(0001) hexagonal germania surface, 7.6 Å thick | TPSS (remark: doubtful: it includes the strain energy of another functional's geometry) | surface formation energy 0.86 J/m2
CrSiTe3 (chromium silicon telluride), ultrathin sheet | LAK | valence band maximum below the vacuum level 5.17 eV
ordered Cd0.25Hg0.25Zn0.5Se0.75S0.25 (Pm) | PBEsol | E_f -0.51 eV atom⁻¹
wurtzite aluminum arsenide (P63mc), neutral Al self-interstitial, 48-atom supercell, As-rich conditions | PET-OMat-S (machine-learned potential) | ΔEf 3.54 eV
ordered W0.5Mo0.5SSe (P-6m2), neutral vacancy on the Se sublattice, 24 atoms/cell | PBE0@PBE | computed widest DOS gap near the Fermi level EF 1.544 eV | computed HOMO-LUMO gap 1.544 eV [measured: W0.5Mo0.5SSe (alloy, P63/mmc): optical gap 1.74 eV (nanostructure, UV-Vis absorbance)]
SrCo2As2 (I4/mmm), (101) surface, 3.8 Å film | vdW-DF-cx (remark: doubtful: it includes the strain energy of another functional's geometry) | surface formation energy 1.31 J/m2
InTaScC (P-6m2), neutral vacancy on the Ta sublattice, 32-atom cell, chemical potentials of the pure elements | PBE (remark: doubtful: it includes the strain energy of another functional's geometry) | ΔEf 4.58 eV
rutile-type iridium dioxide | PBEsol | DOS near EF (about ±0.2 eV) 0.504 states/eV per atom
(11-20) ordered AlAs0.5Sb0.5 surface (R3m), 12.7 Å thick | PBEsol (remark: doubtful: it includes the strain energy of another functional's geometry) | surface formation energy 0.64 J/m2
AlInZnO4 (R3m), neutral vacancy on the Al sublattice, 49-atom cell, chemical potentials of the pure elements | r2SCAN | ΔEf 11.70 eV
Au (gold), (111) face, 11.8 Å thick | WC | DOS near EF (about ±0.2 eV) 0.311 states/eV per atom
(110) ordered NiGa0.5Al0.5 surface (Fm-3m), 6.1 Å thick | r2SCAN | DOS near EF (about ±0.2 eV) 0.501 states/eV per atom
TiZrNO (R3m) | r2SCAN | E_f -2.31 eV atom⁻¹
(010) SnTiO4 surface (Cmmm), 10.1 Å thick | LDA | valence band maximum below the vacuum level 7.47 eV
(001) monoclinic zirconium dioxide surface, 8.0 Å thick | PBEsol (remark: doubtful: it includes the strain energy of another functional's geometry) | surface formation energy 1.43 J/m2 [measured: ZrO2 (monoclinic, P21/c): mean surface energy 3.4 J/m² (surface enthalpy, anhydrous surface, averaged over facets, calorimetry on nanoparticles)]
MoNbS2Se2 (Pm) | PBE+D3(BJ) | lattice parameter along the a axis 5.713 Å | b lattice parameter 3.298 Å | c 6.335 Å | density 6.017 g/cc | mean nearest-neighbour (NN) spacing 2.455 Å | conventional unit-cell parameter β 108.2 °